Computed values

[r2SCAN] Mg10NiRh7Bi2 (I4/mmm), far pair: shortest Ni–Ni distance = 5.395 Å
[HSE06] GeMoRu, slab model of the (11-20) surface, about 8 Å thick (on the ordered crystal's own axes), with Pd for the outermost Ru: electron work function = 4.66 eV
[HSE06] rhombohedral As4Ga3In5P4 (R3m), neutral P vacancy (site 1 of 4), 48-atom cell, from the pure elements (remark: doubtful: it includes the strain energy of another functional's geometry): formation energy = 3.03 eV
[HISS] tetragonal Co2FeNi(110) (P4mm), 7.0 Å film (remark: doubtful: it includes the strain energy of another functional's geometry): surface formation energy = 1.45 J/m2
[SevenNet-0+D3(BJ) (machine-learned potential)] rhombohedral GdKTe2 (R-3m): cell volume per atom = 34.9 Å3/atom; vs lab value: volume 35.66 Å³/atom (diffraction)
[rVV10] monoclinic C4HfNbTaW (Cm) (remark: doubtful: it includes the strain energy of another functional's geometry): HfNb2WC4–HfTa2WC4 mixing energy (Cm endmembers as reference) = -1.535 meV per atom
[r2SCAN+rVV10] monoclinic MoPt2S12Sn2W (C2): harmonic mean of the directional hole effective masses = 0.681 m0, PtSnMoS6–PtSnWS6 mixing energy (P312 endmembers as reference) = -0.960 meV per atom
[HSE06] monoclinic PZT 50/50 (Cm), neutral Pb vacancy (5-fold site), 40-atom cell: calculated largest spacing between adjacent energy levels near the Fermi level = 2.235 eV, calculated HOMO-LUMO gap = 1.795 eV
[PBEsol] CsBH4, (001) film, about 14 Å thick (on the ordered crystal's own axes), with Cl for the outermost H: E_vac − E_CBM = 3.00 eV
[MS1] hexagonal Al6RuSi2(10-10) (P-62m), 11.7 Å film (remark: doubtful: it includes the strain energy of another functional's geometry): surface formation energy = 0.83 J/m2
[HSE06] monoclinic Cu2GaY2(010) (C2/c), 10.8 Å film: electron work function = 3.32 eV
[mTASK] rhombohedral lithium hexafluoroantimonate (R-3), Hg substitutional on Li, 1 in 4: calculated largest spacing between adjacent energy levels near the Fermi level = 3.800 eV, calculated HOMO-LUMO gap = 1.602 eV
[r2SCAN] monoclinic Au5CoInSn (Pm): D(E) averaged from about 0.4 eV below to about 0.4 eV above EF = 0.342 states/eV per atom, electron spin polarization in an energy window around EF = -14.28 %, largest single-site spin moment (m_max) = 1.954 μB
[PBEsol] cubic Ca3F8Mg (Pm-3m): cell volume per atom = 12.5 Å3/atom
[SCAN] CdSiSb2 (I-42d) (remark: doubtful: it includes the strain energy of another functional's geometry): enthalpy of formation = 0.07 eV atom⁻¹
[HSE06] La2Ni2Ag (P4/mbm), (101) surface, 11.8 Å film: D(E) averaged from about 0.2 eV below to about 0.2 eV above EF = 0.561 states/eV per atom
[HSE12] orthorhombic nickel selenite (Pnma) (remark: not the ground state): calculated largest spacing between adjacent energy levels near the Fermi level = 4.981 eV, calculated HOMO-LUMO gap = 4.981 eV, largest single-site spin moment (m_max) = 1.794 μB; vs lab value: ordered moment 2.11 μB (for Ni, 2.3 K, neutron powder diffraction)
[r2SCAN] Ta6WC7 (C2/m), (100) surface, 9.8 Å film: surface formation energy = 2.20 J/m2
[vdW-DF-C09] Ti3Pt (Pm-3n): D(E) averaged from about 0.4 eV below to about 0.4 eV above EF = 1.248 states/eV per atom
[PBEsol] trigonal Au2CuNi3Sn6(11-20) (P-31m), 3.5 Å film: electron work function = 4.55 eV
[PBEsol] H8N2ClF (F-43m): cell volume per atom = 7.5 Å3/atom
[HSEsol] orthorhombic tin monosulfide (Amm2): D(E) averaged from about 0.4 eV below to about 0.4 eV above EF = 0.034 states/eV per atom
[HSE06] monoclinic BiIn3Sn (C2/m) (remark: doubtful): D(E) averaged from about 0.4 eV below to about 0.4 eV above EF = 0.391 states/eV per atom
[PET-OMat-S (machine-learned potential)] Mg2NiAg (P4/mmm): lowest ω_opt(Γ) (< 0 if imaginary) = 107.9 cm^-1